| compound | symmetry | theory | remark | result | measured |
|---|---|---|---|---|---|
| C54 TiSi2 | Fddd | revPBE | - | lattice parameter a 4.829 Å; b 8.310 Å; cell parameter along the c axis 8.593 Å | a = 4.8, b = 8.27, c = 8.55 Å (quoted from Rosenkranz and Frommeyer, on the paper's own axes) |
| Heusler Ru$_2$TiSn | Fm$\bar{3}$m, no. 225 | rVV10 | - | lattice parameter a 6.336 Å | - |
| Zn2MoO4(TeO3) | P21 | HSE06+D3 | D3 may have made this false | lattice parameter a 5.137 Å; b 8.332 Å; cell parameter along the c axis 7.204 Å; lattice parameter β 99.59 degrees | - |
| CrSi (chromium monosilicide) | P2$_1$3, no. 198 | MS2 | - | lattice parameter a 4.592 Å | a = 4.629 Å (B20 (FeSi type), X-ray diffraction) |
| CdSiO$_3$ (cadmium metasilicate) | P2$_1$/c, no. 14 | vdW-DF3-opt2 | - | lattice parameter a 6.989 Å; b 7.309 Å; cell parameter along the c axis 15.114 Å; lattice parameter β 94.71 degrees | a = 6.946, b = 7.256, c = 15.07 Å (on the paper's own axes) |
| spinel CdCr2Se4 | Fd-3m | optB88-vdW | - | lattice parameter a 10.848 Å | a = 10.721 Å (spinel) |
| α-nitrate of potash | Pnma, no. 62 | DFT-HSE06 | - | lattice parameter a 6.568 Å; b 5.443 Å; cell parameter along the c axis 9.218 Å | a = 5.41 Å (oP20, on the paper's own axes) |
| Tl$_6$SeI$_4$ (thallium selenide iodide) | P4/mnc, no. 128 | DFT-PBE | - | lattice parameter a 9.565 Å; cell parameter along the c axis 9.982 Å | a = 9.18, c = 9.68 Å |
| Sm$_4$GaSbS$_9$ | Aea2, no. 41 | LAK | - | lattice parameter a 13.852 Å; b 14.315 Å; cell parameter along the c axis 14.520 Å | a = 13.64, b = 13.983, c = 14.166 Å (293 K, diffraction, on the paper's own axes) |
| rhombohedral perovskite praseodymium orthoaluminate | - | DFT-HSE06 | - | lattice parameter a 5.346 Å; cell parameter along the c axis 12.962 Å | a = 5.334, c = 12.97 Å (rhombohedral, hexagonal cell) |
| TlCl (thallium monochloride) | Pm$\bar{3}$m, no. 221 | vdW-DF3-opt2 | - | lattice parameter a 3.808 Å | a = 3.842 Å (cubic, 298 K, asymmetric X-ray film method) |
| YSi$_2$ (yttrium disilicide) | P6/mmm, no. 191 | BEEF-vdW | - | lattice parameter a 4.083 Å; cell parameter along the c axis 3.951 Å | a = 3.85, c = 4.14 Å (AlB2 type) |
| Heusler Mn$_2$VAl | - | rev-vdW-DF2 | - | lattice parameter a 5.774 Å | a = 5.897 Å (L2_1 Heusler, polycrystal, 298 K, annealed, X-ray diffraction) |
| LiCuVO4 | Imma | r²SCAN+D3 | - | lattice parameter a 5.629 Å; b 5.724 Å; cell parameter along the c axis 8.646 Å | a = 5.648, b = 5.786, c = 8.694 Å (single crystal, 1.6 K, single-crystal neutron diffraction, on the paper's own axes) |
| 1T-ZrS2 | P-3m1 | r²SCAN0 | - | lattice parameter a 3.683 Å; cell parameter along the c axis 6.113 Å | a = 3.68, c = 5.85 Å (CdI2 type) |
| Bi3(TeO6)(BO3) | P63 | RPBE | - | lattice parameter a 9.096 Å; cell parameter along the c axis 6.008 Å | a = 8.751, c = 5.898 Å (293 K, diffraction) |
| AuCu3-type YPt$_3$ | - | vdW-DF-cx | - | lattice parameter a 4.073 Å | a = 4.075 Å (ordered Cu3Au type) |
| XA-type Fe$_2$CoSi | - | DFT-PBE | - | lattice parameter a 5.604 Å | a = 5.64 Å (polycrystal, 295 K, powder X-ray diffraction) |
| La$_3$CuGeSe$_7$ | P6$_3$, no. 173 | AM05 | - | lattice parameter a 10.665 Å; cell parameter along the c axis 6.100 Å | a = 10.725, c = 6.133 Å (diffraction) |
| rock salt strontium monotelluride | - | DFT-HSE06 | - | lattice parameter a 6.696 Å | a = 6.66 Å (cF8) |
| β-NiGa | - | B3LYP | - | lattice parameter a 2.927 Å | a = 2.886 Å (B2) |
| LiCaAlF$_6$ (lithium calcium aluminium fluoride) | P$\bar{3}$1c, no. 163 | rVV10 | - | lattice parameter a 5.037 Å; cell parameter along the c axis 9.660 Å | a = 5.02, c = 9.67 Å (colquiriite) |
| SeO2 | P42/mbc | DFT-HSE06 | - | lattice parameter a 8.593 Å; cell parameter along the c axis 5.080 Å | a = 8.36, c = 5.07 Å (downeyite) |
| Cs$_2$Cd$_3$Te$_4$ | Ibam, no. 72 | PBE+D3 | - | lattice parameter a 6.728 Å; b 13.107 Å; cell parameter along the c axis 15.419 Å | a = 6.667, b = 13.01, c = 15.39 Å (diffraction, on the paper's own axes) |